Computed values

With MACE-MPA-0+D3(BJ) (machine-learned potential), we obtain for Ba2O6TiZr in P4/mmm, No. 123 an E_f of -3.38 eV per atom.
Calculations on TiNbSiGe in Pmm2 with RPBE (remark: doubtful: it includes the strain energy of another functional's geometry) yield an E_f of -0.37 eV per atom.
Calculations on AlAs2Br2Nb in P2/m, No. 10 with r2SCAN+D3(BJ) yield an E_f of -0.42 eV per atom.
With PBE, we obtain for CdMg3O6Zn2 in P3m1, No. 156 an E_f of -1.95 eV per atom.
With PBEsol, we obtain for AlAs5B4 in R3m, No. 160 an E_f of 0.03 eV per atom.
Calculations on HfO6PbSr2 in P4/mmm, No. 123 with LDA (remark: doubtful: it includes the strain energy of another functional's geometry) yield an E_f of -2.87 eV per atom.
Calculations on In3Li5O4 in Pm, No. 6 with TPSS (remark: doubtful: it includes the strain energy of another functional's geometry) yield an E_f of -1.24 eV per atom.
With PET-OMat-S (machine-learned potential), we obtain for Pb2CGe in P3m1 an E_f of 0.98 eV per atom.
With PET-OMat-S (machine-learned potential), we obtain for AgRe in Cmmm, No. 65 an E_f of 0.69 eV per atom.
With r2SCAN, we obtain for OS3Tl2Y2 in Pm, No. 6 an E_f of -1.96 eV per atom.
Calculations on CdMn2O6Si in P-3m1, No. 164 with PBEsol (remark: not the ground state) yield an E_f of -1.51 eV per atom.
With PBEsol, we obtain for platinum silicide in Pm-3m, No. 221 an E_f of -0.29 eV per atom. As measured, PtSi (Pnma) has a formation enthalpy of -120 kJ/mol (298.15 K).
With TPSS, we obtain for AlC3V4 MAX phase (remark: doubtful: it includes the strain energy of another functional's geometry) an E_f of -0.61 eV per atom.
With SevenNet-0 (machine-learned potential), we obtain for CoCrFe2Ti4 in R3m, No. 160 an E_f of -0.40 eV per atom.
Calculations on ordered Mg0.75Zn0.25Se in C2/m, No. 12 with PBEsol yield an E_f of -1.04 eV per atom.
Calculations on Cu3SSe2 in P3m1, No. 156 with r2SCAN (remark: doubtful: it includes the strain energy of another functional's geometry) yield an E_f of -0.22 eV per atom.